Simulation summary

formula	space group	functional	remark	result	experimental value
In3B2P2Sb3	R3m	r2SCAN	-	calculated density 5.322 g/cm³; mean NN distance 2.418 Å; cell length a 4.069 Å; lattice constant c 51.78 Å; ⟨d$_{NN}$⟩ (B site, 4-fold coordination) 2.387 Å	-
Cl6 Cu2 Ge1	R-3, rhombohedral	HSE06+D3	-	calculated density 3.433 g/cm³; mean NN distance 2.262 Å; cell length a 6.248 Å; lattice constant c 17.70 Å; ⟨d$_{NN}$⟩ (Ge site, 6-fold coordination) 2.315 Å	-
As2 Ca1 Cd2	P-3m1, trigonal	r2SCAN	-	calculated density 5.675 g/cm³; mean NN distance 2.782 Å; cell length a 4.412 Å; lattice constant c 7.199 Å; ⟨d$_{NN}$⟩ (Cd site, 4-fold coordination) 2.747 Å	density 5.74 g/cm³ (CaAl2Si2 type, X-ray density, X-ray diffraction), a = 4.391, c = 7.184 Å (CaAl2Si2 type, X-ray diffraction)
MgGa2O4	Cmcm	HSE06	-	calculated density 5.774 g/cm³; mean NN distance 1.967 Å; cell length a 2.872 Å; b lattice parameter 9.515 Å; lattice constant c 9.586 Å; ⟨d$_{NN}$⟩ (Ga site, 6-fold coordination) 1.996 Å	MgGa2O4 (spinel, Fd-3m): density 5.298 g/cm³ (X-ray density)
Ga1 In1 N4 Sc2	Cmmm, orthorhombic	r2SCAN	-	calculated density 6.092 g/cm³; mean NN distance 2.196 Å; cell length a 6.321 Å; b lattice parameter 9.071 Å; lattice constant c 3.142 Å; ⟨d$_{NN}$⟩ (Ga site, 6-fold coordination) 2.177 Å	-
Bi1 Br1 Zn1	Cmcm, orthorhombic	r2SCAN+D3(BJ)	-	calculated density 6.312 g/cm³; mean NN distance 2.568 Å; cell length a 4.841 Å; b lattice parameter 18.41 Å; lattice constant c 4.182 Å; ⟨d$_{NN}$⟩ (Br site, 2-fold coordination) 2.502 Å	-
ZrAlC2	P4/mmm	r2SCAN	-	calculated density 5.047 g/cm³; mean NN distance 2.222 Å; cell length a 3.245 Å; lattice constant c 4.445 Å; ⟨d$_{NN}$⟩ (Zr site, 6-fold coordination) 2.270 Å	-
Pb4 S3 Se1 Sn1 Te1	Imm2, orthorhombic	r2SCAN	doubtful: the cells may differ in a second way, such as a distortion that only some of them made, so their differences needn't come from the stated change	calculated density 7.244 g/cm³; mean NN distance 2.937 Å; lattice constant c 21.74 Å; mean nearest-neighbour (NN) distance of selenium for a coordination number of 6 3.079 Å; mean nearest-neighbour (NN) distance of tellurium for a coordination number of 6 3.159 Å	-
Mn3 Sn2 Ti6 Tl1	Cmmm, orthorhombic	r2SCAN	-	calculated density 7.575 g/cm³; mean NN distance 2.663 Å; cell length a 4.252 Å; b lattice parameter 12.76 Å; lattice constant c 7.223 Å; ⟨d$_{NN}$⟩ (Sn site, 12-fold coordination) 3.042 Å	-
Li1 Na2	Cmcm, orthorhombic	PBEsol	-	calculated density 0.949 g/cm³; mean NN distance 3.358 Å; cell length a 10.67 Å; b lattice parameter 6.045 Å; lattice constant c 5.746 Å; mean nearest-neighbour (NN) distance of sodium for a coordination number of 12 3.535 Å	-
Mg2Nb2O7	C2/m	PBEsol	-	calculated density 3.893 g/cm³; mean NN distance 1.887 Å; cell length a 6.565 Å; b lattice parameter 8.734 Å; lattice constant c 5.264 Å; interaxial angle β in the conventional cell 101.7 °	-
In1 La1 Se2	P2$_1$, monoclinic	r2SCAN	-	calculated density 6.214 g/cm³; mean NN distance 2.865 Å; cell length a 4.130 Å; b lattice parameter 7.246 Å; lattice constant c 7.636 Å; interaxial angle β in the conventional cell 105.7 °	-
CoNi2Ga	P4/mmm	r2SCAN	-	calculated density 9.018 g/cm³; mean NN distance 2.506 Å; cell length a 3.609 Å; lattice constant c 3.478 Å; ⟨d$_{NN}$⟩ (Co site, 12-fold coordination) 2.521 Å	-
Ag1 C2 Sb1 Ti4	P-6m2, hexagonal	r2SCAN	-	calculated density 6.357 g/cm³; mean NN distance 2.327 Å; cell length a 3.136 Å; lattice constant c 13.65 Å; ⟨d$_{NN}$⟩ (Ag site, 12-fold coordination) 3.042 Å	-
Au2 Cu1 In1 Sb2	P-4m2, tetragonal	r2SCAN	-	calculated density 9.915 g/cm³; mean NN distance 2.793 Å; cell length a 4.568 Å; lattice constant c 6.547 Å; ⟨d$_{NN}$⟩ (Cu site, 4-fold coordination) 2.756 Å	-
Cd1 Cl3 Li1	Pm-3m, cubic	PBEsol	-	calculated density 2.795 g/cm³; mean NN distance 2.771 Å; cell length a 5.118 Å; ⟨d$_{NN}$⟩ (Li site, 12-fold coordination) 3.619 Å	-
TiN	F-43m	r2SCAN	-	calculated density 4.267 g/cm³; mean NN distance 1.985 Å; cell length a 4.584 Å; minimum distance from Ti to any other atom 1.985 Å	TiN (cubic, Fm-3m): density 5.44 g/cm³ (theoretical density)
GaAl3N3P	P3m1	r2SCAN+rVV10	-	calculated density 3.491 g/cm³; mean NN distance 1.948 Å; cell length a 3.035 Å; lattice constant c 13.34 Å; ⟨d$_{NN}$⟩ (P site, 7-fold coordination) 2.947 Å	-
Ba1 C8 Sr3	C2, monoclinic	r2SCAN	-	calculated density 3.366 g/cm³; mean NN distance 1.769 Å; cell length a 15.20 Å; b lattice parameter 4.461 Å; lattice constant c 7.271 Å; interaxial angle β in the conventional cell 96.57 °	-
Cu1 Ga1 Hg2 S1 Se2 Te1	P1, triclinic	r2SCAN	-	calculated density 6.821 g/cm³; mean NN distance 2.448 Å; cell length a 5.858 Å; b lattice parameter 5.874 Å; lattice constant c 7.286 Å; mean nearest-neighbour (NN) distance of tellurium for a coordination number of 4 2.693 Å	-
La1 Mg4 Zn1	P4/mmm, tetragonal	r2SCAN	-	calculated density 3.570 g/cm³; mean NN distance 3.039 Å; cell length a 3.437 Å; lattice constant c 11.87 Å; ⟨d$_{NN}$⟩ (Zn site, 8-fold coordination) 2.870 Å	-
As2 Ba2 Cd1	Cmc2$_1$, orthorhombic	r2SCAN	-	calculated density 5.424 g/cm³; mean NN distance 2.966 Å; cell length a 4.618 Å; b lattice parameter 17.48 Å; lattice constant c 8.144 Å; mean nearest-neighbour (NN) distance of arsenic for a coordination number of 2 2.839 Å	a = 4.592, b = 17.405, c = 8.053 Å (single crystal, single-crystal X-ray diffraction, on the paper's own axes)
TaW4	R-3m	r2SCAN	-	calculated density 18.73 g/cm³; mean NN distance 2.746 Å; cell length a 4.512 Å; lattice constant c 13.82 Å; ⟨d$_{NN}$⟩ (W site, 8-fold coordination) 2.761 Å	-
SrCaHgP2	Cmc21	r2SCAN	-	calculated density 5.213 g/cm³; mean NN distance 2.756 Å; cell length a 4.261 Å; b lattice parameter 16.84 Å; lattice constant c 6.928 Å; ⟨d$_{NN}$⟩ (Hg site, 4-fold coordination) 2.675 Å	-